DFT results

fcc platinum was studied in GGA-PBE, where its elastic constant C44 equals 76.69 GPa, its isotropic Poisson ratio (VRH) equals 0.384, its polycrystalline P-wave velocity equals 4.030 km s⁻¹, its aggregate shear-wave velocity V_S equals 1.750 km s⁻¹ and its elastic Debye temperature θ_D equals 235.3 K. Measurements on Pt (Fm-3m) find a C44 of 76.5 GPa (single crystal, 300 K), a Poisson's ratio of 0.377, a longitudinal speed of sound of 3.96 km/s (polycrystal, 293 K), a transverse speed of sound of 1.73 km/s (293 K) and a Debye temperature of 240 K (fcc).
ScZnAlC2 (P-4m2, no. 115) was studied in GGA-PBEsol, where its lowest optical-branch frequency at the BZ center (negative for an imaginary mode) equals 78.22 cm^-1.
Within GGA-PBE, scandium tantalate (ScTaO4) (P-4m2, no. 115) (remark: doubtful: it includes the strain energy of another functional's geometry) is found to have an enthalpy of formation of -3.09 eV atom⁻¹.
HgZn3S2Se2 (Cm, no. 8) (ε_[100] = +0.75%, uniaxial) was studied in MACE-MPA-0 (machine-learned potential), where its atomic volume equals 23.6 Å^3/atom.
antifluorite Rb2S (Fm-3m) (at 3 GPa) was studied in HSE06@PBE, where its calculated E_g^dir equals 3.733 eV.
Within GGA-PBE, Pr5Co3Al2 (I213, no. 199) is found to have an atomic volume of 23.3 Å^3/atom.
Bi3Sb (Cm, no. 8) was studied in revPBE (remark: doubtful), where its density of electronic states g(E) within roughly 0.2 eV on either side of the Fermi level equals 0.087 states/eV per atom.
HZO (HfZrO4) (Pc, no. 7) was studied in GGA-PBEsol, where its unit cell dimension a equals 5.056 angstrom, its b-axis length equals 5.034 angstrom, its lattice constant c equals 5.242 angstrom, its mass density equals 8.307 g/cc, its average nearest-neighbor distance equals 2.062 angstrom and its conventional unit-cell parameter β equals 90.15 degrees.
CdSe (Fm-3m) (+3.6% uniaxial strain along [111]) was studied in GGA-PBE, where its unit cell dimension a equals 5.771 angstrom, its mass density equals 6.623 g/cc, its average nearest-neighbor distance equals 2.886 angstrom, its minimum distance from Se to its nearest neighbors equals 2.886 angstrom, its first-shell Se bond distance (max.) equals 2.886 angstrom and its ⟨ε_⊥⟩ equals -1.096 %. In the lab, unstrained CdSe (P63mc) shows a density of 5.66 g/cm³.
Within r²SCAN, Cu4PdNiSn2 (Pmm2) (-2% biaxial strain in the (001) plane) is found to have a density of electronic states g(E) within roughly 0.2 eV on either side of the Fermi level of 0.359 states/eV per atom, a ΔE vs. the undeformed cell of 7.398 meV per atom and a ⟨σ_∥⟩ (tension positive) of -4.304 GPa.
LiLuCrO4 (P4/nmm, no. 129) was studied in PBE+U, where its unit cell dimension a equals 3.575 angstrom and its lattice constant c equals 12.40 angstrom.
InScN2 (Pna21, no. 33) (ε_[100] = -2.4%, uniaxial) was studied in GGA-PBEsol, where its first-shell In bond distance (max.) equals 2.175 angstrom and its ⟨ε_⊥⟩ equals 0.947 %.
LaAlTa2O8 (C2) (+2% biaxial strain in the (100) plane) was studied in GGA-PBE, where its ΔE vs. the undeformed cell equals 6.286 meV per atom and its ⟨σ_∥⟩ (tension positive) equals 3.933 GPa.
EuFe4B4 (P42/n, no. 86) was studied in PBE+U, where its total magnetic moment per atom equals 0.55 μ_B/atom.
Ba2SrSn3O9 (P-3m1, no. 164) was studied in SevenNet-l3i5 (machine-learned potential), where its bulk modulus K equals 140 GPa.
Within GGA-PBEsol, copper metasilicate (CuSiO3) (R32, no. 155) is found to have a calculated energy band gap of 0.00 eV. In experiments on CuSiO3 (dehydrated dioptase, R-3), the band gap is 3.52 eV (powder, 300 K, UV-VIS reflectance).
LaScO3 (P3m1) (at 8 GPa) was studied in GGA-PBEsol, where its atomic volume equals 12.8 Å^3/atom. As measured, LaScO3 (Pnma) at ambient pressure has a volume of 13.31 Å³/atom (diffraction).
A 2D slab of Bi2Sb4Te9 (+1% in-plane biaxial strain) was studied in rSCAN, where its EA equals 4.58 eV.
PdIrSi (P-62m, no. 189) was studied in GGA-PBE, where its atomic volume equals 14.4 Å^3/atom.
Within DFT-LDA, a 2D slab of HfTaS2Te2 (+1% in-plane biaxial strain) is found to have a density of electronic states g(E) within roughly 0.2 eV on either side of the Fermi level of 0.523 states/eV per atom, a ΔE vs. the undeformed cell of 1.496 meV per atom and a mean in-plane 2D stress (positive = tensile) of 0.781 N/m.
Within r2SCAN+D3(BJ), gold(I) bromide (AuBr) (P42/ncm, no. 138) is found to have a bulk modulus K of 19 GPa.
TaNbC2 (R-3m) (-1.5% biaxial strain in the (0001) plane) was studied in DFT-LDA, where its atomic volume equals 10.6 Å^3/atom.
Within PET-MAD-S 1.6 (machine-learned potential), Ga4B2N3Sb3 (Cm, no. 8) is found to have a lowest optical-branch frequency at the BZ center (negative for an imaginary mode) of -60.63 cm^-1.
Within GGA-PBE, CrWN2 (Pmm2, no. 25) (ε_[010] = -1%, uniaxial) is found to have a density of electronic states g(E) within roughly 0.2 eV on either side of the Fermi level of 0.637 states/eV per atom, a Fermi-surface average of v_F of 3.284 10⁵ m/s, a ΔE vs. the undeformed cell of 1.775 meV per atom and a uniaxial stress σ (positive in tension) of -6.213 GPa.
HfZr2Nb2C2N3 (Imm2) (+2.4% uniaxial strain along [100], other dimensions held) was studied in GGA-PBEsol, where its average nearest-neighbor distance equals 2.237 angstrom, its minimum distance from C to its nearest neighbors equals 2.201 angstrom and its first-shell C bond distance (max.) equals 2.340 angstrom.
Within GGA-PBEsol, InAlS3 (P63/mmc, no. 194) is found to have a m_e* of 0.15 m_0.
Ag2IBr (P4/mmm, no. 123) was studied in LAK, where its enthalpy of formation equals -0.62 eV atom⁻¹.
Within MACE-MPA-0 (machine-learned potential), Pb2TiSnO6 (R3m) is found to have an atomic volume of 13.5 Å^3/atom.
Within GGA-PBEsol, nitratine (NaNO3) (R-3c) (+0.75% biaxial strain in the (0001) plane) is found to have a unit cell dimension a of 5.151 angstrom, a lattice constant c of 16.31 angstrom, a mass density of 2.260 g/cc, an average nearest-neighbor distance of 1.490 angstrom, a minimum distance from O to its nearest neighbors of 1.261 angstrom and a first-shell O bond distance (max.) of 1.261 angstrom. Experiment gives unstrained NaNO3 (soda-niter, R-3c) a = 5.08, c = 16.84 Å and a density of 2.261 g/cm³.
YScSi2O7 (C2) was studied in rSCAN, where its calculated E_g^dir equals 5.529 eV.
Within GFN1-xTB (tight binding), 6H-silicon carbide (P63mc, no. 186) (+2% biaxial strain parallel to (10-10)) is found to have a calculated energy band gap of 2.12 eV. Measurements on unstrained SiC (6H, P63mc) find a band gap of 2.86 eV (300 K).
FePd (R-3m) (-1% biaxial strain in the (10-10) plane) was studied in MEAM (force field), where its ΔE vs. the undeformed cell equals 1.991 meV per atom and its ⟨σ_∥⟩ (tension positive) equals -2.368 GPa.